Simulation summary

FePdSb2Ti2 (space group I-42d, #122), external pressure of 2.5 GPa | PET-OMAD-S (machine-learned potential) | volume: 18 Å³/atom
Mg4PdZn2 (space group R-3m, #166), lattice fixed to that of Mg4PdAu2 | BEEF-vdW | density of states within about 0.2 eV of the Fermi level: 0.331 states/eV per atom
CdHg2Se5Zn2 (space group R3m, #160), lattice fixed to that of CdHg2Zn2S5 | HSE | calculated band gap: 0.9 eV
F6KMnV (space group P312, #149) | GGA-PBEsol | largest spin moment on one atom: 4.522 μB
HgS (space group R3m, #160) | Stillinger-Weber (force field) | shear modulus (Hill average): 24.23 GPa | Young's modulus (Hill average): 65.03 GPa | elastic constant C11: 102.9 GPa | elastic constant C12: 53.88 GPa | elastic constant C13: 49.01 GPa | elastic constant C33: 107.7 GPa
B6Hf2Mg (space group P6/mmm, #191) | PET-OMat-S (machine-learned potential) | bulk modulus: 214 GPa
GaNb8 (space group I4/mmm, #139) | DFT-LDA | density of states within about 0.2 eV of the Fermi level: 1.017 states/eV per atom
Cd5Sn3 (space group P4/mmm, #123) | TM (remark: doubtful: the cell isn't fully relaxed) | volume: 23 Å³/atom
Al6N5Sb (space group R3) | WC | calculated smallest direct gap: 1.232 eV
As3Cd3Pb2Sb3Sn (space group Cm, #8) | SG4 | density of states within about 0.4 eV of the Fermi level: 0.172 states/eV per atom
ordered Ga0.25Al0.75N (space group P-43m, #215) | HSE06@PBE | calculated band gap: 4.7 eV; vs measured: Ga0.25Al0.75N (alloy, wurtzite, P63mc): band gap 5.25 eV (film, 300 K, deep-UV photoluminescence)
Mn2Ni3Pt3 (space group P1, #1) | PET-OMat-S (machine-learned potential) (remark: doubtful) | volume: 13 Å³/atom